Simulation summary

1. orthorhombic Ca₃MgO₄ (space group Cmmm), Al replacing Mg, in the growth that favours it most: r²SCAN with HSE06 band edges formation energy with Fermi level in mid gap -0.18 eV
2. M-type gadolinium orthotantalate (space group C2/c), neutral O vacancy, site 8f at 0.24 0.47 0.21, O-rich: r2SCAN formation energy 6.35 eV
3. orthorhombic Ba₂Cu₃O₅ (space group Immm), (011) surface, top layer a half layer of Ba, then O: r2SCAN mean surface energy 0.90 J/m², mean tensile surface stress averaged over directions 1.1 N/m
4. tetragonal DyRh₂Ge₂ (space group I4/mmm), (001) surface, top layer a half layer of Dy, then Ge: r2SCAN surface energy 1.34 J/m²
5. triclinic BaSrLaBiO₆ (space group P-1), (1-12) surface, top layer 2 O, then O, from the bulk band edges: HSE06 ionization energy 6.56 eV
6. cubic MgTiCo₄ (space group F-43m), (110) surface, top layer 2 Co, then MgTiCo₂: r2SCAN work function 3.98 eV
7. tetragonal Ag₂HgSiS₄ (space group I-42m), (101) surface, top layer a half layer of Hg, then S, from the bulk band edges: HSE06 electron affinity 4.46 eV
8. monoclinic RhSi₃P₃ (space group P2₁), (001) surface, top layer P, then SiP, from the bulk band edges: HSE06 ionization energy 5.91 eV
9. Ag3Ga2AlSe6 (space group I-4): r2SCAN volume 24.8 Å³ per atom
10. monoclinic ditantalum pentoxide (Ta₂O₅) (space group Cm), F replacing O, site 4b at 0.43 0.27 0.38, in the growth that favours it most: r²SCAN with HSE06 band edges (remark: further charges may be stable) formation energy with Fermi level in mid gap 0.42 eV
11. orthorhombic yttrium oxide fluoride (YOF) (space group Pnma), (101) surface, top layer F (out of YF), then Y (out of YF) and O, from the bulk band edges: r2SCAN electron affinity 0.38 eV
12. Ta2O3(TeO3)2 (space group P21/c), interstitial Te: r²SCAN with HSE06 band edges (remark: further charges may be stable) zero phonon line (electron capture at charge +3) 2.54 eV, relaxation energy (electron capture at charge +3) 0.83 eV, mean phonon energy (electron capture at charge +3) 59 meV, lower bound on the Huang Rhys factor (electron capture at charge +3) 14.1, classical barrier to nonradiative capture (electron capture at charge +3) 0.87 eV, emission peak if radiative (electron capture at charge +3) 1.71 eV
13. Mg5Si2O8F2 (space group P21/c), (10-2) surface, ending in Mg over F and O, from the bulk band edges: r2SCAN electron affinity -0.08 eV
14. chalcopyrite copper indium disulfide (space group I-42d): r2SCAN volume 21.2 Å³ per atom; vs measured: volume 21.22 Å³/atom (diffraction)
15. monoclinic indium gallium zinc oxide (InGaZnO₄) (space group P2/m), complex formed by N replacing O and a F interstitial defect, an ordered alloy: r2SCAN (remark: N_O–F_i(0) can rearrange into a lower defect; the host may rearrange around N_O–F_i(0); N_O–F_i can rearrange into a lower defect; F_i can rearrange into a lower defect) binding energy (positive if they attract) (N_O(0) + F_i(0) → N_O–F_i(0)) 0.85 eV
16. BiFeO4 (space group I41md), (101) surface, ending in half a plane of O over Fe and, on the other side, ending in half a plane of O over Bi, O and BiO2: r2SCAN mean surface energy 1.16 J/m², mean tensile surface stress averaged over directions 1.6 N/m
17. epsilon-bismuth sesquioxide (space group Pccn), Fe replacing Bi: HSE06 transition level above valence band (+2/+1) 0.32 eV, transition level below conduction band (+2/+1) 2.95 eV, transition level above valence band (+1/0) 0.63 eV, transition level below conduction band (+1/0) 2.64 eV, transition level above valence band (0/-1) 2.08 eV, transition level below conduction band (0/-1) 1.19 eV
18. monoclinic hafnium(IV) oxide, complex formed by Ta replacing Hf and a N interstitial defect: HSE06 (remark: Ta_Hf–N_i can rearrange into a lower defect) transition level above valence band (-3/-4) 5.65 eV, transition level below conduction band (-3/-4) 0.04 eV
19. CoSn₀.₅Zr₁.₅ (space group I4/mcm), statistically disordered mixed crystal: r2SCAN volume 18.2 Å³ per atom
20. HfTiO4 (space group P2/c), Al on Ti's site, in the growth that favours it most: r²SCAN with HSE06 band edges formation energy with Fermi level at valence band top (charge +1) 1.02 eV, formation energy with Fermi level at valence band top (charge 0) 1.77 eV, formation energy with Fermi level at valence band top (charge -1) 2.74 eV
21. zinc-blende GaAs (space group F-43m), Ga vacancy: HSE06 (remark: v_Ga can rearrange into a lower defect) net spin moment (charge -1) 2 μB, net spin moment (charge -2) 1 μB, net spin moment (charge -3) 0 μB
22. rhombohedral Ba₂MgPt (space group R3m): r²SCAN+rVV10 nearest neighbours (Mg–Pt) 2.67 Å, nearest neighbours (Ba–Pt) 3.44 Å, nearest neighbours (Ba–Mg) 3.45 Å
23. monoclinic Ba₂LaNbO₆ (space group C2/m), O vacancy, site 4i at 0.27 0 0.2: r²SCAN with HSE06 band edges (remark: further charges may be stable) zero phonon line (hole capture at charge +1) 3.73 eV, relaxation energy (hole capture at charge +1) 0.97 eV, mean phonon energy (hole capture at charge +1) 50 meV, lower bound on the Huang Rhys factor (hole capture at charge +1) 19.3, classical barrier to nonradiative capture (hole capture at charge +1) 1.97 eV, emission peak if radiative (hole capture at charge +1) 2.76 eV
24. SnO (space group P4/nmm), Pd migration by the interstitial mechanism, tetragonal, charge 0: r2SCAN migration barrier (within the (0 0 1) plane) 0.59 eV, upper bound on the migration barrier (in all three dimensions) 2.45 eV
25. monoclinic SrLaMgTaO₆ (space group Pc), Li replacing Sr, in the growth that favours it most: r²SCAN with HSE06 band edges formation energy with Fermi level in mid gap 0.28 eV
26. Th3P4-type Nd₃S₄: r2SCAN nearest neighbours (Nd–S) 2.89 Å
27. 4H-carborundum, complex formed by a C antisite on the Si site and a N interstitial defect: HSE06 (remark: C_Si–N_i(0) can rearrange into a lower defect; C_Si–N_i can rearrange into a lower defect; N_i can rearrange into a lower defect) binding energy (positive if they attract) (Fermi level at mid-gap) 1.86 eV, binding energy (positive if they attract) (between neutral defects) 1.86 eV
28. Cu3VSe4 (space group P-43m), N on Se's site, in the growth that favours it most: r²SCAN with HSE06 band edges (remark: further charges may be stable) formation energy with Fermi level in mid gap 1.90 eV
29. monoclinic C₆H₅Cl₂NaO₄S (space group P2₁/c), Cl vacancy, site 4e at 0.42 0.69 0.92, in equilibrium with the phases into which the crystal would decompose: r²SCAN+rVV10 with HSE06 band edges formation energy with Fermi level at valence band top (charge +1) 2.33 eV, formation energy with Fermi level at valence band top (charge 0) 2.17 eV, formation energy with Fermi level at valence band top (charge -1) 5.88 eV
30. rhombohedral Ag₃AsSe₃ (space group R3c), (11-20) surface, top layer Ag, then AgSe, from the bulk band edges: HSE06 ionization energy 5.06 eV
31. clausthalite (lead monoselenide), (210) surface, top layer a half layer of PbSe, then PbSe: r²SCAN+rVV10 calculated gap at face 0.56 eV
32. hexagonal MnNiGe (space group P6₃/mmc), (0001) surface, top layer a half layer of Mn, then NiGe: r2SCAN surface energy 1.25 J/m²